compound  space group  case  experiment  theory  remark  result
C15 LaPt2  Fd-3m  -  -  r2SCAN  -  density 14.68 g/cm³; energy above competing phases 10 meV/atom; cohesive energy 6.25 eV/atom; states at Fermi level 0.30 per eV per atom
(211)-oriented cubic Ca6 S8 Zr1 surface  Fm-3m  -  -  r2SCAN  -  surface energy 1.0 J/m2
orthorhombic B4 Ce1 Cr1  Pbam  -  -  r2SCAN  -  net magnetic moment 0.0 μB/atom
beta-zirconium nitride iodide  -  start: r²SCAN  -  GW (G₀W₀@r²SCAN)  -  calculated band gap 2.0 eV
orthorhombic Al1 P3 Si1  Pnma  -  -  r2SCAN  the crystal is unstable  energy given off on taking up O2 9.12 eV per molecule
cubic strontium dihydride  Fm-3m  -  -  the RPA on a second structure type (on r²SCAN's orbitals)  -  relative energy of the rutile form by the RPA 116 meV per atom; absolute RPA energy difference from the rutile form 116 meV per atom
Zn3MoN4  Pmn21  -  volume 12.33 Å³/atom (295 K, diffraction)  AFQMC on the volume (with the RPA's size correction)  -  bulk modulus by AFQMC 152.3 GPa; volume by AFQMC 12.30 Å³ per atom; correction by AFQMC to the volume 1.7 %
orthorhombic Ag3 Na1 O2  Ibam  -  -  derived from r²SCAN and from the RPA on the volume (on PBEsol's orbitals)  -  shrinkage by the RPA -1.0 %
tetragonal As1 Pb1 Pd5  P4/mmm  -  -  PBEsol  -  shear modulus 41 GPa; Young's modulus 112 GPa
orthorhombic H6 Pt1 Sr2  Cmce  -  -  r2SCAN  -  energy to give off H2 1.09 eV per molecule; mass that the first step gives off as H2 0.89 %
orthorhombic sulfurous anhydride  Aea2  -  -  r2SCAN  -  electronic permittivity by r2SCAN 2.41
Li5NbO5  C2/m  -  -  r2SCAN  -  bulk modulus 108 GPa
kusachiite (bismuth cuprate)  -  -  -  HSE06  -  formation energy -1.0 eV/atom
zincblende cadmium monosulfide  -  spin-restricted  CdS (F-43m): formation enthalpy -148 kJ/mol (give or take 0.022, at 298 K, by oxide melt solution calorimetry)  r2SCAN  -  formation energy -0.8 eV/atom
rhombohedral H3 Li1 Mg1  R3c  -  -  r2SCAN  -  shear modulus 35 GPa; Young's modulus 83 GPa
(100)-oriented monoclinic C18H10O3NSF5 surface  P21  -  -  r²SCAN+rVV10  -  surface energy 0.1 J/m2
quadruple perovskite CaCu3Mn4O12  Im-3  double counting: following, kelvin: 600  -  PBEsol+DMFT at 600 K, paramagnetic  -  paramagnet's gap by DMFT 1.4 eV; paramagnet's largest lasting local moment along one axis by DMFT 2.90 μB; largest instantaneous local moment along one axis by DMFT 3.12 μB
natisite-type lithium vanadyl silicate  -  -  -  r²SCAN+U  -  density 3.21 g/cm³; energy above competing phases -5 meV/atom
orthorhombic Ni1 Sc1 Si1  Pnma  -  -  r2SCAN  -  bulk modulus 142 GPa
tetragonal Be1 Mg2 N2  I4/mmm  -  -  AFQMC on cohesion (with the RPA's size correction)  -  cohesive energy by AFQMC 4.20 eV per atom; share of the cohesive energy that comes from correlation 39 %
rhombohedral Fe3 Sn2  R-3m  -  ordered moment 2.1 μB (single crystal, for Fe, 5 K, saturation magnetization per Fe), net moment 1.26 μB/atom (roughly, at 5 K, by magnetometry, on a single crystal)  PBEsol  -  largest atomic moment 2.07 μB; magnetisation 0.90 T; size of the spin polarisation at Fermi level 26 %; lead of parallel spins over the best other order 13 meV per magnetic atom
orthorhombic Cu3 O5 Sr2  Cmmm  -  -  r2SCAN  -  density 5.63 g/cm³; energy above competing phases 7 meV/atom; cohesive energy 4.65 eV/atom
tetragonal Co5 Fe4  I4/mmm  -  -  r2SCAN  -  largest atomic moment 2.96 μB; magnetisation 2.36 T; size of the spin polarisation at Fermi level 58 %; lead of parallel spins over the best other order 225 meV per magnetic atom
tetragonal Al1 In2 Sb3  I-4m2  -  -  r²SCAN+rVV10  -  bulk modulus 50 GPa